Calculated properties

With DFT (r2SCAN), we obtain for a sheet of ordered GaSe0.5S0.5 (remark: doubtful) an ionization potential (IP) of 6.34 eV. With DFT (LDA), we obtain for InS in I4/mcm, no. 140 (under 2 GPa pressure) a volume per atom of 22.2 A^3/atom. Experimentally, InS (Pnnm) at ambient pressure has a volume of 23.29 Å³/atom (diffraction). With HSE06@PBE, we obtain for LiGaCl4 in C2/m, no. 12 (-3% [010] uniaxial strain) a theoretical minimum direct energy gap of 4.561 eV. Calculations on TaVO5 in P2_1/m, no. 11 (biaxially strained by -1% in the (100) plane) with PW91 yield a theoretical electronic band gap of 1.58 eV.